First-principles data

At the r2SCAN+D4 level, the (0001) surface of Y2Cu2O2(OH)SeS (space group R-3m) shows a vacuum work function of 1.4 eV.

According to r²SCAN, ordered Hf0.75Zr2.25O(10-14) (space group No. 155) has a vacuum work function of 3.4 eV.

At the r2SCAN+U level, Li3MoO4 (space group No. 121) shows a ΔH_f of -2.2 eV per atom.

At the r²SCAN level, MnPtAu(110) (space group No. 44) shows a surface energy of 1.3 J/m^2.

At the r²SCAN level, LiDyOF2 (space group No. 63) shows a density of 6.40 g/cm3 and an energy relative to competing phases of 60 meV atom⁻¹.

According to r2SCAN+rVV10, CuBS2 (space group No. 29) has a B_0 of 126 GPa.

At the r²SCAN level, Be3Al4O9 (space group P-1) shows a computed energy band gap of 6.8 eV.

According to r²SCAN, Ti7SnNb4O26 (space group P2/m) has a ΔH_f of -3.0 eV per atom.

According to HSE06, Pr6Dy9H4O15F11 (space group No. 8) (remark: 4f levels left out) has a computed minimum vertical gap between the valence and conduction bands of 5.05 eV and a computed SOC-corrected band gap of 4.98 eV.

According to r2SCAN+rVV10, ordered In0.5Ga1.5S3(10-1) (space group No. 7) has a surface energy of 0.6 J/m^2.

According to r2SCAN+rVV10, Mn3Pd2 (space group Pmmm) has a ΔH_f of -0.4 eV per atom.

At the r²SCAN level, Rh2TaIn (space group I4/mmm) shows a modulus of elasticity in shear of 78 GPa and an E of 211 GPa.

According to r2SCAN+U, RbLa7Cu16O32 (space group No. 3) (remark: the magnetic order is undecided) has a magnetic moment per atom of 0.1 μ_B/atom.

According to HSE06, Ag2CuPS4 (space group No. 111) has a computed minimum vertical gap between the valence and conduction bands of 1.56 eV and a density of 4.45 g/cm3.

At the r2SCAN+rVV10 level, ZrSiSe (space group Pnma) shows a V/N of 19 Å³/atom. In experiments on ZrSiSe (P4/nmm), the volume is 18.30 Å³/atom (diffraction).

At the r2SCAN+U+rVV10 level, copper(I) oxide(001) (space group No. 46) (remark: may be polar) shows a surface energy of 1.4 J/m^2.